First-principles data

CoPdAu2In in P3m1, -1% uniaxial strain along [0001] by HISS → magnetic moment 0.00 μ_B/atom
trigonal CaPdPO6 in P312, no. 149 by r2SCAN → density ρ 4.425 g/cm3, average nearest-neighbor distance ⟨dNN⟩ 1.803 Å, lattice parameter a 4.878 Å, lattice constant c 4.981 Å, mean distance between the calcium site and the 6 closest atoms 2.359 Å
trigonal In7GaSe4S4 in P3m1, no. 156, under biaxial strain of -1.5% in the (0001) plane by rev-vdW-DF2 → electron effective mass m* 0.12 m0
trigonal Na3ClBr2 in P-3m1, no. 164 by SCAN → E_form -1.96 eV atom⁻¹
monoclinic HfZrSi4C6 in Cm, no. 8 by PBEsol → V/N 12.0 A^3/atom
trigonal CuAuNiSn2 in P3m1, no. 156 by LDA (remark: without LO-TO splitting) → highest optical phonon frequency at Γ 222 1/cm
Mg4La2AuAg in Amm2, +3.6% biaxial strain in the (010) plane, other dimensions held by r2SCAN → density of states within about 0.4 eV of the Fermi energy 0.658 states/eV per atom, E(ε) − E(0) 19.86 meV per atom, average in-plane normal stress (+ tensile, − compressive) 3.279 GPa
rhombohedral Sc2V3Cu in R-3m, no. 166 by PET-OMat-S (machine-learned potential) → E_form 0.09 eV atom⁻¹
CdMnO3 in I4/mcm, on the lattice of CdTiO3 by PBEsol → density of states within about 0.2 eV of the Fermi energy 0.158 states/eV per atom, spin polarization near the Fermi level 94.58 %, maximum atom-resolved spin moment 2.754 Bohr magnetons
rhombohedral Zn7S2Se2Te3 in R3m, no. 160 by PET-OMat-S+D3(BJ) (machine-learned potential) → V/N 24.0 A^3/atom
orthorhombic Cr3Al2C2 in Cmmm, no. 65 by PET-OMat-S (machine-learned potential) (remark: not the ground state; without LO-TO splitting) → highest optical phonon frequency at Γ 519 1/cm
tetragonal La2Ni4AlSi3 in P-4m2, no. 115 by MACE-MPA-0 (machine-learned potential) (remark: without LO-TO splitting) → highest optical phonon frequency at Γ 289 1/cm
fcc Ar, under biaxial strain of +0.8% in the (111) plane by HSE06+D3 → lattice parameter a 5.567 Å, density ρ 1.538 g/cm3, average nearest-neighbor distance ⟨dNN⟩ 3.924 Å, minimum first-shell distance around Ar 3.924 Å, distance from argon to the furthest atom in its first coordination sphere 3.949 Å, ε⊥ (normal to the (111) plane) -0.195 % [measured: unstrained Ar (fcc, Fm-3m): a = 5.311 Å (0 K); unstrained Ar (solid, Fm-3m): density 1656 kg/m³ (solid at low temperature)]
tetragonal Hf2ZrPbO8 in P-42m, no. 111 by PBEsol → E_form -2.85 eV atom⁻¹
orthorhombic Pb2Sn4CdHgTe8 in Fmmm, no. 69 by PET-MAD-S 1.6 (machine-learned potential) → E_form -0.33 eV atom⁻¹
tetragonal Ni3Au4 in I4/mmm, no. 139 by PBEsol → magnetic moment 0.14 μ_B/atom
triclinic C7H9NO2S in P1, no. 1 by rVV10 (remark: doubtful: the cell isn't fully relaxed) → V/N 9.5 A^3/atom [measured: volume 10.14 Å³/atom (295 K, diffraction)]
monoclinic Sn4Si7C in Pm, no. 6, under biaxial strain of -2% in the (010) plane by PET-OMAD-S (machine-learned potential) → E(ε) − E(0) 7.385 meV per atom, average in-plane normal stress (+ tensile, − compressive) -2.690 GPa
monoclinic LiNaBi2Se4 in P2/m, no. 10 by PBEsol → Debye characteristic temperature from elastic data 215.1 K
rhombohedral LiYbTe2 in R-3m, no. 166 by PBEsol → V/N 26.7 A^3/atom
CsCl-type PdIn by r2SCAN → lattice parameter a 3.272 Å, density ρ 10.49 g/cm3, average nearest-neighbor distance ⟨dNN⟩ 2.833 Å, minimum first-shell distance around In 2.833 Å, distance from indium to the furthest atom in its first coordination sphere 2.833 Å [measured: a = 3.22 Å (CsCl type)]
hexagonal VC in P63/mmc, no. 194, initial structure: wurtzite by vdW-DF → E_form -0.49 eV atom⁻¹ [measured: VC (Fm-3m): formation enthalpy -100.9 kJ/mol (298 K)]
cubic NiZnGe6N6 in Fm-3m, no. 225 by PET-OMat-S (machine-learned potential) → E_form 1.16 eV atom⁻¹
monoclinic Sn4GeSiC2 in Pm, no. 6, ε_[100] = +4.5%, uniaxial by LDA → computed Eg 0.00 eV